According to r²SCAN+rVV10, Ni12In6TaTe12 (P-1) has a volume of 20.3 Å^3/atom.
At the r²SCAN+rVV10 level, tetragonal GaHf3Ge4Te (I-4m2) shows a volume of 19.0 Å^3/atom.
At the r²SCAN+rVV10 level, orthorhombic Ge4Se7F2 (C222_1) shows a volume of 24.7 Å^3/atom.
At the GGA-PBEsol level, trigonal V26Nb27PaC54 (P-3m1) shows a volume of 10.1 Å^3/atom.
According to r²SCAN, BaNbReO7 (P21) has a volume of 16.1 Å^3/atom.
At the r²SCAN+rVV10 level, trigonal RuGe20Te2 (P-3m1) shows a volume of 23.0 Å^3/atom.
At the HSEsol level, Sn14Te13S (R-3) shows a volume of 30.4 Å^3/atom.
According to r²SCAN+rVV10, tetragonal BiSr4LiTe3 (P4/nmm) has a volume of 34.6 Å^3/atom.
According to r²SCAN, monoclinic Dy4Ca6As6S3 (C2/m) has a volume of 26.2 Å^3/atom.
According to r²SCAN, Sc18Hf4Zn41 (P3) has a volume of 17.1 Å^3/atom.
According to r²SCAN+rVV10, triclinic KTeOF5 (P1) has a volume of 14.4 Å^3/atom.
At the r²SCAN+rVV10 level, rhombohedral SnMg4Ge11Se24 (R3) shows a volume of 24.1 Å^3/atom.
According to r²SCAN, Nb2GeB2 (Pmmn) has a volume of 12.1 Å^3/atom.
At the r²SCAN level, NH4MgF3 (I4/mcm) shows a volume of 7.4 Å^3/atom.
At the r²SCAN+rVV10 level, tetragonal GaPtK (P4/nmm) shows a volume of 24.4 Å^3/atom.
At the r²SCAN level, tetragonal Ti8ON4 (P-4m2) shows a volume of 11.5 Å^3/atom.
At the r²SCAN level, monoclinic TaY5N6 (C2/m) shows a volume of 13.6 Å^3/atom.
At the r²SCAN level, monoclinic PdCu2GeO4 (C2/m) shows a volume of 12.2 Å^3/atom.
At the r²SCAN+rVV10 level, RbZnH2 (P4/mbm) shows a volume of 21.9 Å^3/atom.
At the r²SCANh level, monoclinic GeAs (C2/c) shows a volume of 26.4 Å^3/atom.
At the r²SCAN level, hexagonal NbTaN2 (P-6) shows a volume of 11.4 Å^3/atom.
According to HSE, Rb2ScInO4 (P-3m1) has a volume of 15.0 Å^3/atom.
At the LDA level, hexagonal AgPt3B (P-62m) shows a volume of 13.7 Å^3/atom.
At the r²SCAN+rVV10 level, monoclinic Bi35In35CdO (Pm) (no spin) shows a volume of 30.3 Å^3/atom.
At the r²SCAN level, trigonal CdZr3C2Te (P3m1) shows a volume of 18.3 Å^3/atom.
According to r²SCAN+U+rVV10, trigonal HfCrMnO7 (P-3) has a volume of 12.2 Å^3/atom.
Experimentally, NiTaB2 (Pnma) has a volume of 9.58 Å³/atom (diffraction). According to GGA-PBEsol, orthorhombic NiTaB2 (Cmcm) has a volume of 9.3 Å^3/atom.
According to r²SCAN, LiFeIr2 (Fm-3m) has a volume of 12.6 Å^3/atom.
In experiments on Ge (Fd-3m), the volume is 22.64 Å³/atom (298 K, diffraction). According to r²SCAN+rVV10, orthorhombic Ge (P222) has a volume of 23.3 Å^3/atom.
According to r²SCAN, monoclinic MnTi5C6 (C2/m) has a volume of 9.9 Å^3/atom.
At the r²SCAN level, CsCaDySe3 (P21/c) shows a volume of 30.6 Å^3/atom.
In the lab, CoSe2 (Pa-3) shows a volume of 16.76 Å³/atom (diffraction). According to r²SCAN, orthorhombic CoSe2 (Pbcn) has a volume of 17.4 Å^3/atom.